Compound; Space group; System; experiment; Functional; Remark; Result
beta-gallium nitride; -; shear strain of +1.5% between the [110] and [001] directions; unstrained GaN (zincblende, F-43m): band gap = 3.3 eV (0 K, direct); DD-r2SCANH+SOC; -; calculated smallest direct gap 3.416 eV
Al4AsSb3; P3m1, #156; -; -; PET-OMat-S (machine-learned potential); -; "shear modulus (Hill average) 29.37 GPa; Young's modulus (Hill average) 74.01 GPa; elastic constant C11 92.80 GPa; elastic constant C12 35.00 GPa; elastic constant C13 24.07 GPa; elastic constant C33 110.5 GPa"
In3AlTe6; Cm; -; -; r2SCAN+D4; -; volume 33.0 Å³ per atom
Zn2GeSe4; I-42m, #121; -; -; r²SCAN; -; "density 5.023 g/cm³; mean distance to the nearest neighbour 2.398 Å; lattice constant a 5.699 Å; lattice constant c 10.57 Å; mean distance from Zn to its 4 nearest neighbours 2.459 Å"
TaRh2; Cmmm; -; -; HSE; without LO-TO splitting; highest zone-center phonon 246 cm⁻¹
WPtRh; I4mm, #107; -; -; PBEsol+DMFT; -; "largest lasting moment of a d shell in the paramagnet 0.067 μB; largest instantaneous moment of a d shell 1.263 μB; mass enhancement of the quasiparticles 1.058"
TaPd2; Cmcm, #63; +1.6% (001) biaxial strain; -; HSE; doubtful; "density of states within about 0.2 eV of the Fermi level 0.321 states/eV per atom; energy relative to the unstrained cell 10.84 meV/atom; mean in-plane stress, positive in tension 6.691 GPa"
lanthanum niobate; I4_1/a, #88; uniaxially strained by +3% along [001]; unstrained LaNbO4 (C2/c): static permittivity = 19.3 (powder, microwave dielectric measurement); r²SCAN; -; static dielectric constant 16.6
L12 TaIr3; Pm-3m; -; -; GGA-PBEsol; -; "electron-phonon coupling constant λ 0.202; electrons' mean free path at 300 K 19.33 nm"
Hf2Mn3Fe; R-3m, #166; uniaxially strained by -1% along [0001]; -; GGA-PBEsol; -; calculated band gap 0.00 eV
Mo4GeSn3; P-6m2, #187; -; -; r²SCAN; -; volume 18.1 Å³ per atom
La2WN4; Fddd; -; -; r²SCAN; -; "lattice constant a 6.758 Å; lattice constant b 10.69 Å; lattice constant c 13.22 Å; density 7.200 g/cm³; mean distance to the nearest neighbour 2.044 Å"